compound & space group & case & functional & result & experiment \\
\hline
MoO9Sr3V2 & P4/mmm & - & DFT (r2SCAN) & heat of formation -2.92 eV/atom & - \\
Cr5O12 & R-3 & - & r2SCAN+U & volume 14.6 A^3/atom & - \\
AlVO4 (aluminium orthovanadate) & R-3 & - & r2SCAN+rVV10 & magnetic moment per atom 0.00 μ_B/atom & - \\
AsGeTa & P4/nmm & - & DFT (r2SCAN) & B_0 158 GPa & - \\
AsBa2H2PSr2 & P2_1 & wavelength: 1550 & HSE06 with independent particles, at 1550 nm & refractive index n at 1550 nm from the HSE06 band structure (below the direct band gap) 2.51; Δn at 1550 nm (HSE06 bands, for hν < direct E_g) 0.073 & - \\
Cr4GeO18Ti5 & P1 & - & r2SCAN, with HSE06's ε∞ & highest phonon frequency at Γ with the non-analytical term correction 857 cm^-1; zero-frequency birefringence 2.42 & - \\
Li2Be2SiS5 & P1 & - & hybrid DFT (HSE06) & calculated lowest direct bandgap 4.30 eV; mass density 2.16 g/cm3; energy above the convex hull of competing phases 58 meV per atom & - \\
BeGeP2 & Pmc2_1 & - & hybrid DFT (HSE06) & N_v*K* for holes (HSE06) 1.2; HSE06 hole effective mass along the lightest direction 0.24 m₀; HSE06 hole effective mass along the heaviest direction 0.74 m₀; minimum vertical separation between the two highest valence bands near the VBM (HSE06) 0.06 eV; assured hole complexity factor calculated with the HSE06 hybrid functional 1.2; assured HSE06 hole DOS effective mass 0.47 m₀ & - \\
CuHf2HgZr2 & P4/mmm & (103)-oriented surface & DFT (r2SCAN) & γ_surf 1.69 J/m² & - \\
LiThSb2 & Pbcm & - & DFT (r2SCAN) & net transport spin polarization along the majority-spin direction 0.00 %; smallest unscreened plasma frequency for any polarisation direction 0.94 eV; largest r2SCAN plasma frequency ω_p over all directions 5.20 eV; resistivity–mean free path product 40.7 10⁻¹⁶ Ω m²; ρλ figure of merit along the optimum axis 17.6 10⁻¹⁶ Ω m²; product of bulk resistivity and mean free path along the least favourable axis 159.6 10⁻¹⁶ Ω m² & - \\
C2HfNb & R-3m & - & DFT (r2SCAN) & rigidity modulus 208 GPa; Young's modulus E 500 GPa & - \\
As4Sc5Te & Immm & - & DFT (r2SCAN) & magnetic moment per atom 0.00 μ_B/atom & - \\
Hf5N7Sc2 & I4/mmm & - & DFT (r2SCAN) & magnetic moment per atom 0.00 μ_B/atom & - \\
BaPdS2 & Cmcm & - & hybrid DFT (HSE06) & calculated lowest direct bandgap 1.19 eV & - \\
O12PbRe2W2 & Fmmm & (100)-oriented surface & DFT (r2SCAN) & workfunction 5.33 eV & - \\
Sn2GeTe3 & Pnma & - & r2SCAN's bands fitted to HSE06's (with spin-orbit coupling) & HSE06+SOC band gap of the bands used 0.67 eV & - \\
Sb6Te13 & R-3m & - & rev-vdW-DF2 & volume 32.1 A^3/atom & - \\
zinc-blende MgSe & F-43m & - & r2SCAN+rVV10 & B_0 51 GPa & MgSe (Fm-3m): bulk modulus = 62.8 GPa (powder, energy-dispersive X-ray diffraction under pressure) \\
Ca2O7Ru2 & Ima2 & - & DFT (r2SCAN) & maximum on-site magnetic moment 1.49 Bohr magnetons; magnetization 0.00 T & - \\
NNbO3Ti & Amm2 & - & r2SCAN+U & mass density 5.00 g/cm3; energy above the convex hull of competing phases 92 meV per atom & - \\
Fe7Ge3S13 & Cc & - & DFT (r2SCAN) & 58.4 nm reflectivity calculated with time-dependent DFT 7.3 %; 30.4 nm reflectivity calculated with time-dependent DFT 0.18 %; absorption length at 58.4 nm (TDDFT) 18.0 nm; absorption length at 30.4 nm (TDDFT) 73.5 nm & - \\
BaCu2O6Sr3 & Pmm2 & temperature: 300 & Boltzmann equation in r2SCAN & mean phonon Γ/ω (r2SCAN, 300 K) 2.8 %; relative coherence contribution to the lattice thermal conductivity at room temperature (BTE, r2SCAN) 6.34 % & - \\
cubic Co2NbSn & - & - & DFT (r2SCAN) & volume 14.6 A^3/atom & volume = 14.56 Å³/atom (diffraction) \\
AgCs3GaSb3Zn & P-62c & - & HSE06+D3 & magnetic moment per atom 0.00 μ_B/atom & - \\
GeRu2Sc & Fm-3m & - & DFT (r2SCAN) & volume 14.6 A^3/atom & - \\
KY2BiAl2Ti2O12 & P1 & - & MS2 & heat of formation -2.96 eV/atom & - \\
AsCdGaS & Pmn2_1 & - & r2SCAN+rVV10 & rigidity modulus 30 GPa; Young's modulus E 79 GPa & - \\
Cr2Ge2Ni2O9 & P-3c1 & - & r2SCAN+U & mass density 5.89 g/cm3; energy above the convex hull of competing phases 53 meV per atom & - \\
ScHf2ZrOs4 & I4/mmm & - & DFT (r2SCAN) & mass density 15.31 g/cm3; energy above the convex hull of competing phases 1 meV per atom; cohesive energy 7.55 eV/atom; DOS at the Fermi level 0.22 per eV per atom & - \\
Bi3Yb4 & I-43d & - & DFT-PBEsol & B_0 45 GPa & bulk modulus = 32 GPa (anti-Th3P4 type, polycrystal, 298 K, Murnaghan fit, 0-100 kbar, high-pressure X-ray diffraction) \\
K6NaAlGeO7 & P213 & - & hybrid DFT (HSE06) & volume 17.6 A^3/atom & - \\
GaGeCN & P3m1 & temperature: 300 & DFT (r2SCAN) & lattice contribution to the thermal conductivity at room temperature, maximized over direction (Boltzmann equation, r2SCAN functional) 187.93 W/mK; isotopically pure average lattice thermal conductivity at room temperature (r2SCAN, BTE) 260.44 W/mK; four-phonon (4ph) share of scattering among the phonons responsible for heat transport at room temperature from the Peierls–Boltzmann equation in r2SCAN 3.0 %; r2SCAN BTE mean free path Λ_50 at 50% thermal conductivity accumulation at room temperature 456.0 nm; lattice contribution to the thermal conductivity along a at room temperature (Boltzmann transport, r2SCAN functional) 187.93 W/mK; phonon thermal conductivity along b at room temperature from r²SCAN Boltzmann transport calculations 187.93 W/mK & - \\